DFT results

When Mg$_2$GeSe$_4$ in Pnma is calculated with vdW-DF-cx, the computed electronic band gap is 1.36 eV. Experimentally, Mg2GeSe4 (Pnma) has a band gap of 2.02 eV (orthorhombic, single crystal).
When In$_2$Na$_2$GeS$_6$ in Cc is calculated with r2SCAN0, the computed electronic band gap is 4.45 eV. When it is measured, the band gap is 3.17 eV (powder, 298 K, UV-vis diffuse reflectance).
We ran PBE0 on B6P in R-3m (on the r2SCAN structure) and found that its computed electronic band gap is 3.90 eV. When it is measured, the band gap is 3.4 eV (rhombohedral, 298 K, indirect).
When beta-HfB$_2$O$_5$ is calculated with MS2, the computed electronic band gap is 4.73 eV.